Calculated properties

Crystal  Space group  System  Method  Remark  Result  experiment
As$_{3}$Mn$_{4}$  C2/m, No. 12  -  DFT (r2SCAN)  -  elastic shear modulus 38 GPa; elastic modulus 95 GPa  -
CaCdPb  P$\bar{6}$2m, No. 189  -  DFT (r2SCAN)  -  E$_{f}$ -0.51 eV atom⁻¹  -
BaSrCeBiO6  P-1, triclinic  neutral Bi vacancy, Bi-rich limit  DFT (r2SCAN)  -  defect formation energy 3.37 eV  -
Sr2DyRuO6  C2/m  -  r2SCAN+rVV10  4f moments left out  max. atomic moment 1.59 μ_B; magnetization 0.00 T; min(E$_{non}$-FM) − E$_{FM}$ -42 meV per magnetic atom  Sr2DyRuO6 (monoclinic B-site ordered double perovskite, P21/c): ordered moment = 4.92 μB (for Dy, 3.5 K, neutron powder diffraction)
AlLa$_{18}$Mn$_{8}$Sb$_{36}$  C2, No. 5  -  DFT (r2SCAN)  the magnetic order is undecided  max. atomic moment 4.09 μ_B; magnetization 0.05 T; magnitude of the spin polarisation P at the Fermi energy 29 %  -
rock-salt OSr  Fm$\bar{3}$m, No. 225  H at an interstitial site  derived from HSE06, and from the study of a defect (r2SCAN, against HSE06's band edges)  -  formation energy of H⁺ with the Fermi level at the H donor level 2.10 eV  -
Ba$_{8}$O$_{32}$Sr$_{7}$Tc  P1, No. 1  (11$\bar{1}$) surface  DFT (r2SCAN)  perhaps lowered by a distortion  surface formation energy 0.31 J m-2  -
CFe$_{2}$ScSi  Cmcm, No. 63  (102) surface  PET-MAD, on structures that it relaxed and DFT didn't  on (102), O next to Sc, H to Fe and Sc  activation energy for H$_{2}$O* dissociation (ML potential energies and geometries) 0.73 eV; MLIP transition-state energy for H$_{2}$O dissociation on MLIP-relaxed structures -0.17 eV  -
GeTe$_{5}$Y$_{5}$  C2/m, No. 12  -  r2SCAN+rVV10  -  net magnetization 0.00 Bohr magnetons per atom  -
BGa$_{3}$N$_{4}$  Cm, No. 8  -  hybrid DFT (HSE06)  -  smallest HSE06 direct gap between the first and second conduction bands near the band edge (up to 5 eV) 1.38 eV  -
ilmenite CdSnO3  R-3  -  a fit to the RPA's screening (on r2SCAN's bands)  -  range-separation parameter μ 1.42 Å⁻¹  -
Ca2MnIrO6  P21/c  -  DFT (r2SCAN)  -  elastic shear modulus 81 GPa; elastic modulus 212 GPa  -
NaSbSe$_{2}$  R$\bar{3}$m, No. 166  -  RPA on RPBE's orbitals, for r2SCAN+rVV10's lowest face  -  surface energy in the random phase approximation 0.27 J m-2  -
Mg$_{3}$MnNi$_{8}$  R3m, No. 160  (11$\bar{2}$6) surface  DFT (r2SCAN)  -  surface formation energy 1.86 J m-2  -
LaCoIn4  Cmcm  -  DFT (r2SCAN)  -  elastic shear modulus 34 GPa; elastic modulus 87 GPa  -
BiClO$_{3}$Ti  Pnma, No. 62  -  hybrid DFT (HSE06)  -  average volume per atom 16.2 A^3/atom  -
Ag$_{2}$S$_{3}$Si  P2$_{1}$/c, No. 14  (001) surface  r2SCAN+rVV10  -  IP 5.74 eV  -
Hf4BN2  C2/m  (001) surface  RPBE  -  adsorption energy of atomic nitrogen at the GGA-RPBE level -2.49 eV  -
Tl2BiAs  I-42d  -  r2SCAN+rVV10  -  average volume per atom 34.9 A^3/atom  -
Al$_{2}$CS  R$\bar{3}$m, No. 166  -  hybrid DFT (HSE06)  -  theoretical band gap E$_{g}$ 3.29 eV  -
Li2CeCl6  P-31m  -  r2SCAN+rVV10  -  average volume per atom 23.9 A^3/atom  -
Magnéli phase O$_{13}$Ti$_{7}$  -  -  r2SCAN+U  -  E$_{f}$ -3.27 eV atom⁻¹  formation enthalpy = -6178 kJ/mol (298 K)
AlO$_{6}$Sc$_{3}$  R$\bar{3}$, No. 148  -  hybrid DFT (HSE06)  -  theoretical minimum direct band gap 6.36 eV  -
MoS$_{2}$  P6$_{3}$/mmc, No. 194  Re incorporated on the Mo sublattice  r2SCAN+rVV10, against HSE06's band edges  relaxed again to a volume 9% larger than its try's  donor depth below E$_{c}$ 0.40 eV; acceptor ionization energy ΔE$_{A}$ from the valence band edge 1.45 eV; depth ΔE of the deepest defect level from the closer of E$_{c}$ and E$_{v}$ 0.40 eV  -